DFT results

tetragonal ordered Sn<sub>0.5</sub>Si<sub>0.5</sub>P in I-42d, No. 122 by LAK → density of states N(E) averaged over approximately E<sub>F</sub> ± 0.2 eV 0.087 states/eV per atom
VSe in P63/mmc, -0.8% biaxial strain in the (0001) plane by r2SCAN (remark: not the ground state) → density of states N(E) averaged over approximately E<sub>F</sub> ± 0.2 eV 0.085 states/eV per atom, spin polarisation in the vicinity of the Fermi level 40.87 %, largest single-site spin moment (m<sub>max</sub>) 2.711 Bohr magnetons, elastic strain energy 1.173 meV atom⁻¹, average in-plane stress (tensile positive) -1.243 GPa
trigonal Al<sub>3</sub>CuRh<sub>2</sub> in P3m1, No. 156 by rMS-RPBEl → density of states N(E) averaged over approximately E<sub>F</sub> ± 0.2 eV 0.523 states/eV per atom
L12 GaFe<sub>3</sub>, [001]–[110] shear strain: +3% by r²SCAN+rVV10 → density of states N(E) averaged over approximately E<sub>F</sub> ± 0.2 eV 0.397 states/eV per atom, ⟨v<sub>F</sub>⟩ 3.521 10⁵ m/s, spin polarisation in the vicinity of the Fermi level -45.38 %, largest single-site spin moment (m<sub>max</sub>) 2.545 Bohr magnetons, elastic strain energy 4.561 meV atom⁻¹, shearing stress 4.084 GPa; vs measured: unstrained GaFe3 (Fm-3m): ordered moment = 1.7 μB (for Fe)
monoclinic ordered Ta<sub>0.25</sub>Nb<sub>0.75</sub> in P2/m, No. 10 by optB88-vdW → density of states N(E) averaged over approximately E<sub>F</sub> ± 0.2 eV 1.551 states/eV per atom, ⟨v<sub>F</sub>⟩ 3.982 10⁵ m/s
hexagonal Mo<sub>4</sub>B<sub>2</sub>SnGe in P-6m2, No. 187 by SCAN → density of states N(E) averaged over approximately E<sub>F</sub> ± 0.2 eV 0.446 states/eV per atom
cubic AlCoIrTi in F-43m, No. 216 by r²SCAN-L → density of states N(E) averaged over approximately E<sub>F</sub> ± 0.2 eV 0.306 states/eV per atom, ⟨v<sub>F</sub>⟩ 4.009 10⁵ m/s, spin polarisation in the vicinity of the Fermi level 99.92 %, largest single-site spin moment (m<sub>max</sub>) 1.102 Bohr magnetons
ZrPdGe in P-6m2 by WC → density of states N(E) averaged over approximately E<sub>F</sub> ± 0.2 eV 0.429 states/eV per atom, ⟨v<sub>F</sub>⟩ 4.839 10⁵ m/s
SrIrZn2 in R3m, -4.5% biaxial strain in the (0001) plane, other dimensions held by SCAN → density of states N(E) averaged over approximately E<sub>F</sub> ± 0.2 eV 0.421 states/eV per atom, ⟨v<sub>F</sub>⟩ 4.107 10⁵ m/s
cubic ZrHf<sub>3</sub>CN<sub>3</sub> in Pm-3m, No. 221, (110)-plane biaxial strain: +1.6% by HSE06 → density of states N(E) averaged over approximately E<sub>F</sub> ± 0.2 eV 0.223 states/eV per atom, elastic strain energy 10.89 meV atom⁻¹, average in-plane stress (tensile positive) 9.044 GPa
CdBi3N in Pm-3m by r2SCAN → density of states N(E) averaged over approximately E<sub>F</sub> ± 0.2 eV 0.609 states/eV per atom
tetragonal SnRh<sub>6</sub>Mo in P4/mmm, No. 123, fixed MoRh<sub>6</sub>Ga cell by r2SCAN → density of states N(E) averaged over approximately E<sub>F</sub> ± 0.2 eV 0.592 states/eV per atom
Mo2VRh in P4/mmm, on the lattice of Ta2VRh by LDA → density of states N(E) averaged over approximately E<sub>F</sub> ± 0.2 eV 1.167 states/eV per atom, ⟨v<sub>F</sub>⟩ 2.808 10⁵ m/s
Hf4SiC2P in P-6m2 by r2SCAN → density of states N(E) averaged over approximately E<sub>F</sub> ± 0.2 eV 0.296 states/eV per atom
hexagonal Ag<sub>5</sub>Zr in P-62m, No. 189 by HSE06 → density of states N(E) averaged over approximately E<sub>F</sub> ± 0.2 eV 0.543 states/eV per atom
tetragonal AgAuSc in I4mm, No. 107, under uniaxial strain of +2% in the [110] direction by r2SCAN → density of states N(E) averaged over approximately E<sub>F</sub> ± 0.2 eV 0.357 states/eV per atom, ⟨v<sub>F</sub>⟩ 5.705 10⁵ m/s, elastic strain energy 3.883 meV atom⁻¹, uniaxial stress (tension positive) 3.433 GPa